crystal, symmetry, system, experiment, method, calculated smallest direct gap [eV]
ordered In0.5Ga0.5Se, "P3m1, no. 156", "2D sheet, 2-layer-thick film", -, PBEsol+D3(BJ), 1.040
ScInO3, R3c, "(11-20) surface, 10.8 Å film", -, HSEsol, 3.407
ordered In0.5Al0.5N(11-20) slab, "P3m1, no. 156", 5.0 Å slab, "In0.5Al0.5N (alloy, wurtzite, P63mc): optical gap 2.56 eV (film, sputtered on sapphire, degenerate n-type 10^20-10^21 cm-3, Burstein-Moss shifted)", PBE+D3(BJ), 0.751
ZnCdSSe(11-20) slab, "P3m1, no. 156", 4.1 Å slab, "Cd0.5Zn0.5S0.5Se0.5 (wurtzite, P63mc): band gap 2.45 eV (film, 300 K, optical transmission)", PW91, 2.652